When NiAs-type ILa is calculated with r2SCAN+rVV10, the volume is 33 Å^3/atom. When it is measured, the volume is 32.46 Å³/atom (diffraction). We ran HSE06 hybrid DFT on Ag4CdSi2S7 (Cc) and found that its optical permittivity ε_opt is 5.52, its refractive index is 2.35, its birefringence δ is 0.075, its normal-incidence reflectivity from ε∞ is 0.162 and its electronic contribution to the polarizability is 43.7 Å³ per formula unit. When pyrochlore Cd₂O₇Os₂ is calculated with r2SCAN meta-GGA, the Cd root mean square displacement (1D RMSD) at 298 K is 0.089 Å, the Os root mean square displacement (1D RMSD) at 298 K is 0.051 Å and the O root mean square displacement (1D RMSD) at 298 K is 0.087 Å. We ran r2SCAN+rVV10 on stannite-type Cu₂SiTe₄Zn and found that its rms displacement of Cu along c at 298 K is 0.126 Å, its 298 K rms displacement ⟨u_⊥c²⟩^(1/2) of copper atoms is 0.123 Å, its rms displacement of Zn along c at 298 K is 0.122 Å, its 298 K rms displacement ⟨u_⊥c²⟩^(1/2) of zinc atoms is 0.120 Å, its rms displacement of Si along c at 298 K is 0.095 Å and its 298 K rms displacement ⟨u_⊥c²⟩^(1/2) of silicon atoms is 0.098 Å. We ran r2SCAN meta-GGA on F₂Ge₂Ho₃LiO₈ (C2/c, No. 15) (calculated at 300 K) and found that its phonon frequency below which 50% of the heat is carried is 47 cm-1 and its phonon frequency below which 90% of the heat is carried is 128 cm-1. We ran r2SCAN meta-GGA on Ho3GaS6 (Cmc21) and found that its rms vibrational amplitude of Ho in the a direction at 298 K is 0.084 Å, its r.m.s. amplitude of vibration of holmium parallel to the b axis at 298 K is 0.089 Å, its rms displacement of Ho along c at 298 K is 0.084 Å, its rms vibrational amplitude of Ga in the a direction at 298 K is 0.097 Å, its r.m.s. amplitude of vibration of gallium parallel to the b axis at 298 K is 0.090 Å and its rms displacement of Ga along c at 298 K is 0.081 Å. When CGe₃Ti₅ (P6₃/mcm, No. 193) is calculated with r2SCAN meta-GGA, the Tc with μ* = 0.10 is 2.0 K and the Tc with μ* = 0.16 is 0.54 K. When CaIn₂O₆Sn (R3, No. 146) (calculated at 300 K) is calculated with r2SCAN meta-GGA, the lattice thermal conductivity along the a axis is 11 W/m·K, the lattice thermal conductivity along [010] is 11 W/m·K and the κL along c is 9.8 W/m·K.